Calculated properties

Task: estimate the r2SCAN result for InAl3P2As2 [Cm].
Answer: ΘD (elastic) 400.7 K

Task: estimate the HSE06 result for a CaCu2La2O6(101) slab [I4/mmm, #139] (film 11.1 angstroms in thickness) (remark: doubtful).
Answer: WF 4.52 eV

Task: estimate the LDA result for Au substituting for In in Pd3In [Pm-3m] (1 in 8).
Answer: density of states within about 0.4 eV of the Fermi energy 0.839 states/eV per atom

Task: estimate the r2SCAN result for the (100) surface of ScCoH3 [Cmcm] (3.4 Å film).
Answer: specific surface energy 1.34 J m-2

Task: estimate the LDA result for a HfP2Sr(11-20) slab [R3m, #160] (film 9.6 angstroms in thickness).
Answer: density of states within about 0.2 eV of the Fermi energy 0.231 states/eV per atom

Task: estimate the HSE06 result for Cd2PoSe [I-42d, #122].
Answer: me* 0.05 m_e

Q: What does LDA give for a GeLaPRu2(100) slab [I4mm, #107] (film 6.2 angstroms in thickness)?
A: The WF is 4.27 eV.

Q: What does LDA give for AlAu2Ti [Fm-3m, #225]?
A: The density of states within about 0.2 eV of the Fermi energy is 0.600 states/eV per atom and the mean Fermi speed is 4.063 10⁵ m/s.

Task: estimate the r2SCAN result for a neutral N vacancy (next to 2 S) in VS2N3Cl2 [P-1] (32-atom cell, from the pure elements) (remark: doubtful: it includes the strain energy of another functional's geometry).
Answer: defect formation enthalpy ΔHf -0.41 eV

Task: estimate the HSE06 result for a C3CrMoW(11-20) slab [P3m1, #156] (film 8.5 angstroms in thickness).
Answer: WF 4.40 eV

Q: What does MS-PBEl give for Sc(Zr) in MAX-phase InNZr2 (1-in-16 replacement) (remark: doubtful: it includes the strain energy of another functional's geometry)?
A: The energy of substitution is -0.25 eV.

Q: What does SevenNet-l3i5 (machine-learned potential) give for K2NiF4-type Ca2GeO4 [I4/mmm]?
A: The atomic volume is 12.1 Å^3/atom.
Experimentally, Ca2GeO4 (Pnma) has a volume of 14.46 Å³/atom (295 K, diffraction).

Task: estimate the r2SCAN result for Al2Au3Zr [P6_3/mmc, #194].
Answer: density of states within about 0.4 eV of the Fermi energy 0.402 states/eV per atom

Task: estimate the r2SCAN result for Te(As) (site 1 of 2) in Al3As2Sb [P6_3mc, #186] (1-in-16 replacement).
Answer: a 4.154 angstrom, c lattice constant 20.37 angstrom, mean distance between the dopant and its 4 nearest neighbours 2.726 angstrom and atomic volume change ΔΩ/Ω0 1.528 %

Task: estimate the LDA result for Sn substituting for Si (next to 4 Ge, 1 Mo, 1 Si and 4 W) in WMoGeSi3 [P4mm] (1 in 12) (remark: doubtful: it includes the strain energy of another functional's geometry).
Answer: energy of substitution 1.79 eV

Q: What does HSE06 give for Cr(Mg) (site 1 of 2) in magnesium orthovanadate [Cmce, #64] (1-in-6 replacement) (remark: doubtful: differences from other cells or methods may come from unequal k-meshes, smearings or other settings)?
A: The maximum local spin moment is 2.789 Bohr magnetons.

Task: estimate the r2SCAN result for MgNi4Sc5 [P4/mmm, #123].
Answer: enthalpy of formation -0.40 eV per atom

Q: What does HSE06 give for Na substituting for Li (site 2 of 2) in Li6CoO4 [P42/nmc] (1 in 24)?
A: The a is 6.536 angstrom, the c lattice constant is 4.653 angstrom, the mean distance between the dopant and its 4 nearest neighbours is 2.219 angstrom and the atomic volume change ΔΩ/Ω0 is 2.038 %.

Task: estimate the PBEsol+DMFT result for Nb substituting for Rh in PdRhSe3 [R-3] (1 in 6).
Answer: max. long-lived d moment (PM state) 0.134 Bohr magnetons and largest instantaneous d-shell moment m_inst 1.706 Bohr magnetons

Q: What does r2SCAN+SOC give for a Hf5Pd3(110) slab [P4/mmm, #123] (film 11.4 angstroms in thickness)?
A: The density of states within about 0.2 eV of the Fermi energy is 0.779 states/eV per atom.

Task: estimate the rMS-RPBEl result for Al3BaMn [Pm-3m, #221] (remark: doubtful).
Answer: density of states within about 0.4 eV of the Fermi energy 0.432 states/eV per atom

Task: estimate the PBEsol result for a (100)-cut slab of InScSr (thickness: approx. 7 Å, indexing: ordered cell, substitution: Sn for outermost In).
Answer: avg. NN distance rNN 3.034 angstrom, thickness excluding van der Waals radii 4.802 angstrom and distance from a substituted site to the nearest host atom in the film 2.855 angstrom

Q: What does LDA give for AuGaSe2 [P42/m]?
A: The directional harmonic mean hole mass ⟨1/mh*⟩⁻¹ is 1.559 m_e.

Task: estimate the r2SCAN+rVV10 result for Rh4NiZn [C2/m].
Answer: enthalpy of formation -0.06 eV per atom

Q: What does HSE06 give for Mo(Hg) in stannite-type Cu2HgSnTe4 (1-in-4 replacement) (remark: doubtful)?
A: The net μ_spin per cell is 2 Bohr magnetons.

Task: estimate the LAK result for the (010) surface of In2PAs [Pmc21] (21.9 Å film) (remark: doubtful: it includes the strain energy of another functional's geometry).
Answer: specific surface energy 0.54 J m-2

Q: What does r2SCAN+rVV10 give for P(Se) (site 1 of 3) in Rb2SSb2Se3 [P1, #1] (1-in-12 replacement) (remark: doubtful: it includes the strain energy of another functional's geometry)?
A: The energy of substitution is 2.04 eV.

Task: estimate the BEEF-vdW result for Li(Au) in AuSr2 [I4/mcm, #140] (1-in-8 replacement) (remark: doubtful: it includes the strain energy of another functional's geometry).
Answer: energy of substitution 1.65 eV

Task: estimate the HSE06 result for La2NiSn4 [Amm2, #38].
Answer: density of states within about 0.2 eV of the Fermi energy 0.355 states/eV per atom

Q: What does PET-OMat-S (machine-learned potential) give for Al substituting for Cd (next to 2 S, 1 Se and 1 Te) in Cd6S4SeTe [P1] (1 in 12)?
A: The energy of substitution is -0.10 eV.

Q: What does PET-OMat-S (machine-learned potential) give for a praseodymium oxytelluride(101) slab [I4/mmm, #139] (film 7.6 angstroms in thickness)?
A: The specific surface energy is 0.77 J m-2.

Task: estimate the LDA result for Mo(i)× in Mo3NbS2Se6 [P3m1, #156] (36-atom host supercell, chemical potentials taken from the elemental phases) (remark: doubtful: it includes the strain energy of another functional's geometry).
Answer: defect formation enthalpy ΔHf 0.93 eV